Calculated properties

[PET-OMat-S (machine-learned potential)] CdHgO2 (P4/mmm), superlattice, 1/1 stacking: average volume per atom = 14.4 Å³/atom [lab value: CdHgO2 (C2/m): volume 15.04 Å³/atom (diffraction)]
[PBE] YLuO3 (P-3m1), 4 + 4 superlattice: average volume per atom = 13.2 Å³/atom
[MACE-MPA-0 (machine-learned potential)] Ta2CuAgS4 (P3m1), superlattice, 1/1 stacking: average volume per atom = 17.7 Å³/atom
[PET-OMat-S (machine-learned potential)] AgCuIn2Se2S2 (C2), superlattice, 1/1 stacking: average volume per atom = 25.2 Å³/atom
[PBE] NiPd (P4/mmm), superlattice, 3/3 stacking: average volume per atom = 13.2 Å³/atom
[r²SCAN] BiSb (bismuth antimonide) (P21/m), superlattice, 2/2 stacking: average volume per atom = 34.4 Å³/atom
[PBEsol] InZnSiN3 (Cc): average volume per atom = 11.8 Å³/atom
[MACE-MPA-0 (machine-learned potential)] cubic LaTiO3 (Pm-3m): average volume per atom = 12.4 Å³/atom [lab value: volume 12.05 Å³/atom (diffraction)]
[PET-MAD-S 1.6 (machine-learned potential)] PdPtSi2 (Pmn21), superlattice, 2/2 stacking: average volume per atom = 15.0 Å³/atom
[PBEsol] PbSiGe2 (R3m): average volume per atom = 26.0 Å³/atom
[PET-OMat-S (machine-learned potential)] GaAlSe3 (Cc): average volume per atom = 26.2 Å³/atom
[PET-OMat-S (machine-learned potential)] Co2Ni2CuPd (P3m1), 1 + 1 superlattice: average volume per atom = 11.9 Å³/atom